Q: What does PBEsol give for CsH2PO3S in No. 8?
A: The elastic Debye temperature θD is 266.8 K.

Q: What does HSE06 give for Y3Sc2AlN6 in No. 12?
A: The theoretical band gap is 1.27 eV.

Task: estimate the PBEsol result for BaInCu2 in No. 160.
Answer: density of states within about 0.2 eV of the Fermi energy 0.586 states/eV per atom, mean Fermi speed 4.666 10⁵ m/s, shear modulus (VRH average) 13.83 GPa, modulus of elasticity (Hill average) 37.82 GPa, elastic stiffness c11 85.87 GPa and elastic stiffness c12 36.97 GPa

Task: estimate the optPBE-vdW result for Cd2Mg2S3Se in No. 25 (2 GPa).
Answer: atomic volume 24.6 Å³/atom

Q: What does PBEsol give for MgRuAs in No. 189?
A: The elastic stiffness c33 is 167.5 GPa, the elastic stiffness c44 is 59.66 GPa, the Poisson's ratio νH in the Hill approximation is 0.321, the polycrystalline P-wave velocity is 5.570 km/s, the polycrystalline transverse sound velocity is 2.859 km/s and the elastic Debye temperature θD is 383.3 K.

Task: estimate the r2SCAN result for MnFeZn4 in P4/mmm (-0.8% uniaxial strain along [100]).
Answer: c-axis length 11.18 Å, density 7.594 g/cm³, mean distance to the closest neighbouring atom 2.654 Å, smallest first-neighbour distance of manganese 2.689 Å, longest Mn bond length in the first coordination shell 2.708 Å and average Poisson strain 0.237 %

Task: estimate the PBEsol result for Ca4LaB3O10 in No. 8 (5 GPa).
Answer: atomic volume 12.2 Å³/atom
In experiments on Ca4LaB3O10 (Cm) at ambient pressure, the volume is 13.01 Å³/atom (diffraction).

Q: What does HSE06 give for Ga4Al2BAs7 in No. 160?
A: The theoretical lowest direct bandgap is 0.691 eV and the hole effective mass (harmonic mean over directions) is 0.171 m_0.